Simulation summary

* YCd2 intermetallic in #191: WC DOS within ~0.2 eV of EF 0.723 states/eV per atom, mean carrier speed at the Fermi energy 5.332 10⁵ m/s
* In3GaAl4P6As2 in Pm: PBE+D3 (remark: doubtful: it includes the strain energy of another functional's geometry) E_f -0.40 eV atom⁻¹
* α-zirconium monosilicide(010) surface in #62, film thickness 9.5 Å: GGA-PBE electron work function 3.51 eV
* CuCdHf2O6 (copper cadmium hafnium oxide) in #146: revPBE (remark: doubtful: the run may have ended in a false, metastable or unconverged electronic or spin state) DOS within ~0.4 eV of EF 0.412 states/eV per atom, maximum local spin moment 0.000 Bohr magnetons
* SnBiSbTe4 in #12: rVV10 E_f -0.21 eV atom⁻¹
* Co2Ni2Cu intermetallic in #166: MACE-MPA-0 (machine-learned potential) compression modulus 199 GPa
* corundum vanadium sesquioxide: rev-vdW-DF2+U maximum local spin moment 1.939 Bohr magnetons; vs observed: ordered moment 1.2 μB (for V)
* Ru2Sb2TeS in P21: GGA-PBEsol directionally averaged hole effective mass (harmonic mean) 0.797 m_e
* BiSbTe3 in #160, freestanding sheet, 2-layer-thick film: r2SCAN+D3(BJ) (remark: doubtful) EA 4.38 eV
* wurtzite boron phosphide: GGA-PBEsol (remark: doubtful: it includes the strain energy of another functional's geometry) E_f -0.43 eV atom⁻¹; vs observed: BP (cubic, F-43m): formation enthalpy -27.6 kcal/mol (298 K)
* Bi3AlO6 in R3, Ge substituting for Bi (site 3 of 3), 1 in 9: GGA-PBE energy of substitution 1.02 eV
* Cd5S2Se2Te in #119: PBE+D3 (remark: doubtful: it includes the strain energy of another functional's geometry) E_f -0.59 eV atom⁻¹
* TiSnS4 (titanium tin sulfide) in #74: GGA-PBE unit-cell edge length a 6.980 Å, lattice constant b 7.435 Å, c 10.38 Å, density 3.633 g/cm³, ⟨dNN⟩ 2.482 Å, smallest interatomic separation 2.442 Å
* cesium iodide in #225, neutral vacancy on the Cs sublattice (VCs), 32-atom supercell: GGA-PBE theoretical widest band gap in the vicinity of the Fermi level 4.057 eV, theoretical HOMO-LUMO gap 0.000 eV; vs observed: undoped CsI (phase not stated): band gap 6.2 eV (Tl-activated, approximate)
* BaSrHf2Pt4Bi4 in #160: PET-MAD-S 1.6 (machine-learned potential) E_f -0.85 eV atom⁻¹
* RuNi intermetallic in #123: BLYP (remark: doubtful: it includes the strain energy of another functional's geometry) E_f 0.17 eV atom⁻¹
* HZO in #115, neutral vacancy on the O sublattice (VO) (next to 2 Zr), biaxially strained by -1% in the (001) plane, supercell of 24 atoms, pure-element chemical potentials: rSCAN (remark: doubtful: it includes the strain energy of another functional's geometry) formation energy E_f 6.32 eV
* HPbOBr in Pnma: LDA theoretical minimum direct energy gap 3.007 eV
* WMoSi2C4 in P3m1, Al substituting for Si (site 1 of 2), 1 in 8: GGA-PBEsol DOS within ~0.4 eV of EF 0.394 states/eV per atom
* Li2TaNbO6 in R3, Mo substituting for Ta, 1 in 4: GGA-PBE (remark: doubtful) net magnetic moment of the simulation cell (spin only) 1 Bohr magnetons, maximum local spin moment 0.668 Bohr magnetons
* rock-salt ZnO in Fm-3m: GW (G0W0 from PBE) theoretical energy band gap 2.36 eV; vs observed: ZnO (wurtzite, P63mc): band gap 3.37 eV (bulk)
* SrSnP (strontium tin phosphide) in #129: r²SCAN DOS within ~0.2 eV of EF 0.254 states/eV per atom
* PbSiCS in #160: HSEsol theoretical energy band gap 1.06 eV
* α-Sn in Fd-3m: GFN1-xTB (tight binding) cell volume per atom 34.4 Å³/atom; vs observed: volume 34.19 Å³/atom (diffraction)
* Fe3Co intermetallic in #71: PET-OMat-S (machine-learned potential) GH 88.41 GPa, VRH Young's modulus 224.6 GPa, Poisson's ratio from the Hill-averaged bulk and shear moduli 0.270, longitudinal acoustic velocity (polycrystalline average) 5.870 km/s, aggregate shear-wave velocity VS 3.293 km/s, Debye temperature derived from elastic moduli 482.9 K
* MgZnO2 (magnesium zinc oxide) in #31, (100) surface plane, film thickness 9.9 Å: revPBE ionisation energy 5.57 eV
* MgSnP2 (magnesium tin phosphide) in #122, (110) surface plane, film thickness 6.3 Å: GGA-PBE ionisation energy 5.33 eV
* germanium arsenide(100) surface in #107, film thickness 13.1 Å: PET-MAD-S 1.6 (machine-learned potential) surface energy γ 0.56 J/m2
* CuAg3Br4 (copper silver bromide) in #215: GGA-PBEsol cell volume per atom 26.9 Å³/atom
* Mg2Zn intermetallic in #15, (001) surface plane, film thickness 10.0 Å: GGA-PBE ⟨dNN⟩ 2.929 Å, z_max − z_min of the slab's atomic positions 7.705 Å, smallest interatomic separation 2.914 Å
* auricupride (Cu3Au), neutral Au-on-Cu antisite defect (AuCu), 32-site supercell, μ_Cu at the Cu-rich limit: r²SCAN formation energy E_f 0.37 eV
* MgInAlO4 (magnesium indium aluminum oxide) in #160, Hg incorporated on the Al sublattice (HgAl), 1 of 4 replaced: PBE+D3 (remark: doubtful: it includes the strain energy of another functional's geometry) energy of substitution 8.27 eV